First-principles data

formula & symmetry & system & measured & method & remark & result \\
\hline
cubic HfPd4Zn & F-43m, No. 216 & - & - & vdW-DF-C09 & - & ΔHf -0.4 eV atom⁻¹ \\
monoclinic YInCu2Te4 & P2/m, No. 10 & - & - & r2SCAN meta-GGA & doubtful: the gap is so narrow that the bands may be crossed or inverted & theoretical Eg (direct) 0.158 eV \\
tetragonal Co2WGe2 & I4/mmm, No. 139 & - & - & DFT (PBEsol) & - & density of states within about 0.2 eV of the Fermi energy 0.875 states/eV per atom; Hill shear modulus 42.16 GPa; E_VRH 118.7 GPa; elastic stiffness c11 244.5 GPa; elastic stiffness c12 219.8 GPa; elastic stiffness c13 172.3 GPa \\
trigonal Cd2Mg4S3Se3 & P3m1, No. 156 & - & - & PET-MAD-S 1.6+D3(BJ) (machine-learned potential) & - & lowest optical phonon frequency at Γ (imaginary shown as negative) 26.04 1/cm \\
zinc-blende SrO & F-43m, No. 216 & - & SrO (Fm-3m): volume 17.18 Å³/atom (diffraction) & B3PW91 & - & cell volume per atom 22 Å3/atom \\
hexagonal WS2 & P-6m2, No. 187 & biaxial ε∥ = +0.75%, (0001) plane & unstrained WS2 (R3m): volume 17.74 Å³/atom (diffraction) & HSE06+D3 & - & cell volume per atom 19 Å3/atom \\
tetragonal Pt5CuAl4 & P4/mmm, No. 123 & - & - & LAK & doubtful: it includes the strain energy of another functional's geometry & ΔHf -0.9 eV atom⁻¹ \\
orthorhombic Ag13In3 & Amm2, No. 38 & +1% uniaxial strain parallel to [100] & - & r2SCAN meta-GGA & - & cell parameter a 8.487 angstrom; length of lattice vector b 8.260 angstrom; length of lattice vector c 8.288 angstrom; density 9.985 g/cm3; mean NN distance 2.885 angstrom; minimum distance from In to its nearest neighbors 2.869 angstrom \\
trigonal Pb2Mg3SnS6 & P3m1, No. 156 & - & - & optB88-vdW & - & cell volume per atom 22 Å3/atom \\
cubic TaCuAgAl & F-43m, No. 216 & - & - & DFT (PBEsol) & doubtful & density of states within about 0.2 eV of the Fermi energy 0.690 states/eV per atom; average electron speed at the Fermi level 3.371 10⁵ m/s \\
rhombohedral Co2Pt2Ni3 & R-3m, No. 166 & -1.2% uniaxial strain parallel to [1-100] & - & r2SCAN meta-GGA & - & total magnetic moment per atom 1.0 μ_B/atom \\
tetragonal La2FeO4 & I4/mmm, No. 139 & - & - & HSE06 hybrid DFT & - & total magnetic moment per atom 0.6 μ_B/atom \\
IrCuZnGa & I-4m2 & +2.4% biaxial strain in the (001) plane, other dimensions held & - & DFT (PBEsol) & - & theoretical E_gap 0.0 eV \\
CuSnPAs & I212121 & - & - & r2SCAN meta-GGA & - & density of states within about 0.2 eV of the Fermi energy 0.477 states/eV per atom \\
monoclinic Hf5CrN6 & C2/m, No. 12 & - & - & optB86b-vdW & not the ground state & total magnetic moment per atom 0.0 μ_B/atom \\
monoclinic Ba3In2P4 & C2/c, No. 15 & - & - & DFT (PBEsol) & - & ΔHf -0.8 eV atom⁻¹ \\
Ta3AgAu2Zn6 & Cmmm & - & - & r2SCAN meta-GGA & - & cell volume per atom 16 Å3/atom \\
tetragonal Mn2Ag3 & I4/mmm, No. 139 & - & - & DFT (PBEsol) & not the ground state & total magnetic moment per atom 1.6 μ_B/atom \\
tetragonal BaZnGa2Cd & I-4m2, No. 119 & - & - & PET-MAD-S 1.6 (machine-learned potential) & - & cell volume per atom 23 Å3/atom \\
hexagonal ZrRuSi & P-62m, No. 189 & - & a = 6.684, c = 3.672 Å (Fe2P type, 298 K) & r2SCAN meta-GGA & - & cell parameter a 6.681 angstrom; length of lattice vector c 3.697 angstrom; density 7.683 g/cm3; mean NN distance 2.579 angstrom; minimum distance from Zr to its nearest neighbors 2.731 angstrom; distance from zirconium to the furthest atom in its first coordination sphere 3.038 angstrom \\
10H-ZnS & P63mc, No. 186 & - & ZnS (phase not stated): hole mass 0.58 m_e (300 K, zincblende and wurtzite not distinguished) & r2SCAN meta-GGA & - & orientationally averaged effective hole mass (harmonic average) 0.441 m_e \\
AgZnGaS3 & Cm & - & - & mBJ & - & electron effective mass m* 0.28 m_e \\
rhombohedral CdScPS & R3m, No. 160 & - & - & r2SCAN meta-GGA & - & theoretical Eg (direct) 2.465 eV \\
cubic MnNiZn6 & Fm-3m, No. 225 & - & - & r2SCAN meta-GGA & not the ground state & theoretical E_gap 0.0 eV \\
tetragonal Zr2IrNi3Si4 & P-4m2, No. 115 & - & - & DFT-LDA & doubtful: it includes the strain energy of another functional's geometry & ΔHf -0.9 eV atom⁻¹ \\
tetragonal Co4RhAl5 & P4/mmm, No. 123 & - & - & DFT (PBEsol) & - & ΔHf -0.7 eV atom⁻¹ \\
orthorhombic Ir5Co & Amm2, No. 38 & moments aligned ↑↑↓↓ & - & OFR2 & doubtful & relative energy vs. the run started with all spins parallel 7.941 meV per Co atom \\
tetragonal CH4N2Te & P4/nmm, No. 129 & - & - & GLLB-SC & - & theoretical E_gap 4.7 eV \\
trigonal SnMo3S2Te6 & P3m1, No. 156 & - & - & r²SCAN+rVV10 & - & cell volume per atom 25 Å3/atom \\
trigonal TiCo2NiSi5 & P3m1, No. 156 & - & - & MACE-MPA-0 (machine-learned potential) & - & elastic stiffness c44 55.37 GPa; VRH Poisson's ratio 0.342; polycrystalline longitudinal sound velocity 7.068 km s⁻¹; vt (polycrystal) 3.461 km s⁻¹; Debye temperature from elastic wave velocities 484.8 K \\
GePbC2 & P3m1 & - & - & r2SCAN meta-GGA & - & ΔHf 1.0 eV atom⁻¹ \\
trigonal Al4N2AsSb & P3m1, No. 156 & 10 GPa & - & DFT (PBEsol) & - & density of states within about 0.2 eV of the Fermi energy 0.254 states/eV per atom \\